We ran DFT (r2SCAN) on sodium calcium indium fluoride (NaCaInF6) (No. 143) and found that its V/N is 11.6 Å³ per atom.
We ran DFT-PBEsol on Ti2Mo (P4/mmm) and found that its V/N is 15.8 Å³ per atom.
We ran hybrid DFT (HSE06) on the Sc-Ir-Ga compound Sc3IrGa5 (No. 189) and found that its V/N is 17.5 Å³ per atom.
When the Ti-W-Al compound Ti2WAl3 (No. 10) is calculated with HISS, the V/N is 15.5 Å³ per atom.
We ran DFT (r2SCAN) on V3Cu (Cmmm) (at 5 GPa) and found that its V/N is 12.4 Å³ per atom.
When La2FeAlO6 (I4/m) (-1.5% biaxial strain in the (001) plane) is calculated with hybrid DFT (HSE06) (remark: not the ground state), the V/N is 11.2 Å³ per atom.
We ran HSEsol+SOC on hexagonal Ni3Sn (+2.4% uniaxial strain along [1-100]) and found that its V/N is 12.2 Å³ per atom. In the lab, unstrained Ni3Sn (P63/mmc) shows a volume of 12.89 Å³/atom (diffraction).
When Rb2AsOF5 (I4mm) (-1% biaxial strain in the (110) plane) is calculated with DFT-PBEsol, the V/N is 17.4 Å³ per atom.
We ran PET-OMAD-S (machine-learned potential) on Au2CdSiSe4 (No. 121) and found that its V/N is 24.8 Å³ per atom.
We ran SOGGA on TaNbAsP (Pc) and found that its V/N is 16.1 Å³ per atom.
We ran HISS on SnSiGe5C (No. 8) and found that its V/N is 20.1 Å³ per atom.
We ran DFT (r2SCAN) on niobium molybdenum silicide (NbMoSi4) (No. 12) (at 4.5 GPa) and found that its V/N is 13.7 Å³ per atom.